DFT results

formula; space group; system; expt.; functional; remark; result
Ta2Pd4Ag2Hg; Cm, no. 8; -; -; DFT-PBEsol; -; "average distance between Hg and its 12 nearest neighbours 2.872 Å; average distance between Ag and its 12 nearest neighbours 2.825 Å"
TiZn3(0001) surface; P63/mmc, no. 194; d_slab = 6.4 Å; -; vdW-DF-C09; -; calculated band gap 0.00 eV
RhSnTe; P21/c, no. 14; -; -; DFT-r2SCAN; -; calculated band gap 0.25 eV
Ba3LaRu2O9; P63/mmc, no. 194; -; ordered moment = 1.3 μB (6-layer polytype, for Ru, 1.5 K, neutron powder diffraction); r2SCAN+D3(BJ); -; max. atomic spin moment ms 1.538 μ_B
Ni8In; I4/mmm; (100) surface, 7.6 Å film; -; BEEF-vdW; doubtful: it includes the strain energy of another functional's geometry; E_surf 2.16 J/m²
Mn6FeGaN2; Fm-3m, no. 225; neutral antisite gallium on the manganese sublattice, 40-atom supercell; -; DFT-r2SCAN; -; "mean radial shift ⟨Δr⟩ of the defect's first neighbours (negative if inward) 0.077 Å; maximum displacement of a host atom from its unrelaxed position 0.077 Å"
CaCu2Si; R-3m; (10-10) surface, 7.1 Å film; -; DFT-HSE06; doubtful: it includes the strain energy of another functional's geometry; E_surf 1.30 J/m²
CaMg2Ir(010) surface; Cmcm, no. 63; d_slab = 10.2 Å; -; DFT-HSE06; -; WF 2.56 eV
BaGa3Al(100) surface; I4mm, no. 107; d_slab = 13.6 Å; -; r2SCAN+SOC; -; WF 3.51 eV
InGa3TeSe2S; Pm; -; -; HSE06+D3; -; "density 4.974 g/cc; ⟨dNN⟩ 2.474 Å; lattice parameter along the a axis 6.666 Å; b 3.849 Å; unit cell dimension c 16.70 Å; β angle of the conventional unit cell 90.84 °"
velikite (Cu2HgSnS4); -; substitutional gold impurity at the mercury site, 1 out of 4; -; DFT-r2SCAN; -; "lattice parameter along the a axis 5.551 Å; unit cell dimension c 10.96 Å; mean dopant–neighbour distance over the 4 closest atoms 2.488 Å; atomic volume change ΔΩ/Ω0 -1.087 %"
Ag2In2SSe3; C2, no. 5; substitutional oxygen impurity at the sulfur site, 1 out of 4; -; DFT-r2SCAN; -; energy of substitution -0.52 eV